- orthorhombic GeS₂ (Fdd2, no. 43), vanadium incorporated on the Ge sublattice (site 1 of 2), on 1 of 12 sublattice sites: DSH calculated max. energy gap near E_F 3.534 eV, calculated E_LUMO − E_HOMO 3.534 eV, net magnetic moment of the simulation cell (spin only) 1 μB, largest single-site spin moment (m_max) 1.116 μB [measured: undoped GeS2 (phase not stated): band gap = 3.4 eV]
- orthorhombic SnSi₇C₈ (Pmm2, no. 25): HSE calculated max. energy gap near E_F 1.768 eV, calculated E_LUMO − E_HOMO 1.768 eV
- rhombohedral InAlAsSb (R3m, no. 160), neutral vacant Al site (Va_Al), 28-atom supercell: HSE (remark: doubtful: a hybrid seldom loses a moment, so this one has probably kept a false state from its start) calculated max. energy gap near E_F 0.369 eV, calculated E_LUMO − E_HOMO 0.000 eV, net magnetic moment of the simulation cell (spin only) 0.000 μB, largest single-site spin moment (m_max) 0.000 μB
- chalcopyrite copper aluminium diselenide, B substituting for Cu, 1 in 8: GGA-PBEsol calculated max. energy gap near E_F 0.527 eV, calculated E_LUMO − E_HOMO 0.000 eV [measured: undoped CuAlSe2 (I-42d): band gap = 2.67 eV (295 K)]
- rhombohedral Ti₂Pt₂GeSi (R3m, no. 160), Hf incorporated on the Ti sublattice (Hf_Ti) (site 1 of 4), 25% Hf doping: HISS calculated max. energy gap near E_F 1.780 eV, calculated E_LUMO − E_HOMO 1.780 eV
- cubic CaAgRhH₆ (calcium silver rhodium hydride) (F4̄3m, no. 216), Mn incorporated on the Rh sublattice (Mn_Rh), on 1 of 4 sublattice sites: HSE (remark: doubtful) calculated max. energy gap near E_F 2.543 eV
- tetragonal Li₅PS (P4/mmm, no. 123), neutral vacant P site (Va_P), 56-atom supercell: HSE calculated max. energy gap near E_F 1.343 eV, calculated E_LUMO − E_HOMO 0.000 eV
- rhombohedral CsRb₂Au₃As₂ (cesium rubidium gold arsenide) (R3̄m, no. 166), Ag incorporated on the Au sublattice (Ag_Au), on 1 of 12 sublattice sites: B3LYP (remark: doubtful: it relaxed to a cell whose proportions differ from the given one's by over 8%) calculated max. energy gap near E_F 2.125 eV, calculated E_LUMO − E_HOMO 2.125 eV